Calculated properties

formula, symmetry, system, method, result, measured
Pt5Al3, #55, "Au_Pt center (next to 5 Al and 7 Pt), substitution level 1/20", optB88-vdW, density of states N(E) averaged over approximately E_F ± 0.4 eV 0.310 states/eV per atom, -
TiNb3Co7Cu, #160, "Ag_Cu center, substitution level 1/4", optPBE-vdW, density of states N(E) averaged over approximately E_F ± 0.4 eV 1.395 states/eV per atom, -
ScAg2Sb, #123, -, rev-vdW-DF2, density of states N(E) averaged over approximately E_F ± 0.4 eV 0.319 states/eV per atom, -
bct Pa, -, "Y_Pa center, substitution level 1/32", DFT (PBEsol), density of states N(E) averaged over approximately E_F ± 0.4 eV 2.306 states/eV per atom, -
CrGa4, #166, "W_Cr center, substitution level 1/5", rMS-RPBEl, density of states N(E) averaged over approximately E_F ± 0.4 eV 0.224 states/eV per atom, -
Ti4InGeC2, #187, "V_In^0 center, supercell of 32 atoms", SCAN+rVV10, density of states N(E) averaged over approximately E_F ± 0.4 eV 0.481 states/eV per atom, -
Mg4Zn3, #148, "V_Zn^0 center, supercell of 28 atoms", hybrid DFT (HSE06), density of states N(E) averaged over approximately E_F ± 0.4 eV 0.271 states/eV per atom, -
UPTe, #139, -, hybrid DFT (HSE06), density of states N(E) averaged over approximately E_F ± 0.4 eV 0.352 states/eV per atom; degree of spin polarisation around E_F 40.11 %; maximum site-projected spin moment 1.946 Bohr magnetons, "ordered moment 1.44 μB (for U, at liquid helium temperature, by neutron diffraction)"
PuRh3, #221, -, HISS, density of states N(E) averaged over approximately E_F ± 0.4 eV 1.519 states/eV per atom, -
Pt2Te, #12, -, DFT (r2SCAN), density of states N(E) averaged over approximately E_F ± 0.4 eV 0.429 states/eV per atom, -
Sc4Ag2InAl, #166, "In_Ag^0 center, supercell of 32 atoms", r2SCAN-L, density of states N(E) averaged over approximately E_F ± 0.4 eV 0.791 states/eV per atom, -
Cu3Au-type VIr3, -, "Mg_V center, substitution level 1/8", SOGGA, density of states N(E) averaged over approximately E_F ± 0.4 eV 0.615 states/eV per atom, -
Ni6Cu3Sn2Sb, #164, "Au_Ni center (next to 4 Cu, 1 Sb and 3 Sn), substitution level 1/24", hybrid DFT (HSE06), density of states N(E) averaged over approximately E_F ± 0.4 eV 0.356 states/eV per atom, -
Zr5NbB3C2, #12, -, hybrid DFT (HSE06), density of states N(E) averaged over approximately E_F ± 0.4 eV 0.264 states/eV per atom; formation energy referenced to the C2/m phases of Zr5NbC5 and Zr5NbB5 -40.64 meV/atom, -
LaRuPd2Al4, #166, "Al_i^0 center, supercell of 32 atoms", hybrid DFT (HSE06), density of states N(E) averaged over approximately E_F ± 0.4 eV 0.335 states/eV per atom, -
Ag5InSn, C2/c, "neutral In vacancy, 28-atom cell", DFT (PBEsol), density of states N(E) averaged over approximately E_F ± 0.4 eV 0.277 states/eV per atom, -